| crystal | space group | system | theory | result | lab value |
|---|---|---|---|---|---|
| ordered Ge0.75Si0.25 | R3m | - | DFT (r2SCAN) | calculated energy band gap 0.64 eV | - |
| TaSi3Ge4 | P-43m | - | DFT (PBEsol) | atomic volume 22.6 Å³ per atom | - |
| Ba2TiSnO6 | P4/mmm | - | DFT (r2SCAN) | E_f -2.97 eV atom⁻¹ | - |
| ordered W0.5Mo0.5Te2 | P-6m2 | - | optB88-vdW | E_f -0.07 eV atom⁻¹ | - |
| Cd3Zn3STe5 | Cm | -0.5% biaxial strain in the (001) plane | DFT (PBEsol) | directionally averaged hole effective mass (harmonic mean) 0.186 m₀; strain energy 0.520 meV per atom; mean biaxial stress (tension positive) -0.453 GPa | - |
| ordered Mg0.125Zn0.875S | P3m1 | - | DFT-LDA | atomic volume 19.4 Å³ per atom | - |
| Hf2Sn2S7Se | Cm | +2% biaxial strain in the (001) plane | SevenNet-0 (machine-learned potential) | atomic volume 24.8 Å³ per atom | - |
| trigonal tellurium | - | - | revPBE+D3(BJ) | atomic volume 30.7 Å³ per atom | volume = 33.77 Å³/atom (diffraction) |
| MoReS2Se2 | Cm | biaxially strained by +0.8% in the (100) plane | LAK | density of states within about 0.2 eV of the Fermi energy 0.413 states/eV per atom | - |
| TaPtS4 | C2/m | fixed TaPtSe4 cell | PBE+D3(BJ) | density of states within about 0.2 eV of the Fermi energy 0.546 states/eV per atom | - |
| ordered CuAl0.25Ga0.75O2 | P-3m1 | - | DFT (PBEsol) | atomic volume 10.7 Å³ per atom | - |
| FeCoB2 | Amm2 | +2% uniaxial deformation along [100], cell otherwise fixed | DFT-LDA | magnetic moment per atom 0.19 μB/atom | - |